| Crystal | Space group | Case | expt. | Theory | V/N [Å³/atom] |
|---|---|---|---|---|---|
| NiAs-type titanium monoarsenide | P63/mmc | - | - | DFT-HSE06 | 17.4 |
| AgPbF6 | P-1 | - | - | DFT-HSE06 | 18.9 |
| Zr3SeS | Cmcm | - | - | DFT-r2SCAN | 21.0 |
| Fr6H2BrCl3 | Cm | +1.5% biaxial strain in the (100) plane | - | DFT-PBEsol | 41.5 |
| Al2Ti | Cmmm | -1% biaxial strain in the (100) plane | unstrained Al2Ti (Cmmm): volume = 16.09 Å³/atom (diffraction) | DFT-r2SCAN | 15.5 |
| ScInN2 | P4/nmm | - | - | PET-OMat-S (machine-learned potential) | 12.3 |
| Zn2MgO3 | P3m1 | - | - | DFT (LDA) | 11.3 |
| AuLaSe2 | Pnnm | - | - | r2SCAN+SOC | 28.7 |
| titanium trialuminide | Fmmm | - | - | BEEF-vdW | 15.8 |
| InHCl | I4/mmm | - | - | DFT-r2SCAN | 27.1 |
| cobalt phosphosulphide | Pmn21 | +2% uniaxial strain along [100] | - | DFT-HSE06 | 13.5 |
| AuCs3IBr | Imm2 | - | - | optPBE-vdW | 52.7 |
| AlRu2Ge | P4/mmm | - | - | LAK | 13.7 |
| MoZr5N6 | P-3m1 | - | - | rMS-RPBEl | 11.8 |
| AlBAs2 | R3m | +1% biaxial strain in the (0001) plane | - | TPSS | 18.9 |
| ZnPt2MgBa | I-4m2 | - | - | DFT-r2SCAN | 21.6 |